* orthorhombic CdZnSSe [Pmm2, No. 25], +1.2% [010] uniaxial strain: DFT (PBEsol) mean atomic volume 23.6 Å³ per atom
* tetragonal scandium orthophosphate (ScPO4) [I-4, No. 82], (001) plane strained biaxially by +1.6%: PET-OMAD-S (machine-learned potential) (remark: without LO-TO splitting) highest phonon wavenumber at q = 0 (without LO–TO splitting) 1056 cm-1
* orthorhombic In3AlP3As [Pmmm, No. 47]: DFT (PBE) mean atomic volume 20.8 Å³ per atom
* monoclinic HfZr3O8 [C2/m, No. 12], uniaxial ε_[010] = -4.5%, ε_⊥ = 0: DFT (PBEsol) mean nearest-neighbour (NN) spacing 2.048 Å, shortest O–neighbor distance in the first coordination shell 2.039 Å, maximum first-shell O–neighbour separation r_max 2.077 Å
* NdLaTe6, sheet: DFT (PBEsol) a-axis length 4.348 Å, mean nearest-neighbour (NN) spacing 3.137 Å, vertical distance between the top and bottom atoms 9.251 Å
* anatase-type ZrO2 [I41/amd]: DFT (PBE) (remark: doubtful: it includes the strain energy of another functional's geometry) E_f -3.41 eV atom⁻¹ [experiment: ZrO2 (phase not stated): formation enthalpy -1086 kJ/mol (298 K)]
* face-centered cubic ruthenium metal: MACE-MPA-0 (machine-learned potential) mean atomic volume 14.0 Å³ per atom [experiment: Ru (P63/mmc): volume 13.55 Å³/atom (diffraction)]
* monoclinic In2Ti3VO9 [C2/m, No. 12]: DFT (r2SCAN) magnetic moment per atom 0.07 Bohr magnetons per atom
* VWSe4, two-dimensional structure: WC (remark: doubtful) largest atomic spin magnetic moment 0.000 μB
* Co [Fm-3m]: DFT (PBE) density of states N(E) averaged over approximately E_F ± 0.2 eV 1.173 states/eV per atom, average band velocity magnitude at E_F 3.733 10⁵ m/s, near-E_F spin polarization -73.60 %, largest atomic spin magnetic moment 1.693 μB [experiment: Co (cubic close-packed (fcc), nanocrystalline, Fm-3m): ordered moment 1.8 μB (film, 21.6 nm, for Co, 300 K, SQUID magnetometry)]
* SnGeSi2O8 [P1]: HSE06@PBE computed VBM–CBM gap 5.28 eV
* Si5C4Ge [I-4]: DFT (PBE) lowest Γ-point phonon frequency excluding acoustic modes (imaginary reported as negative) 218.9 cm-1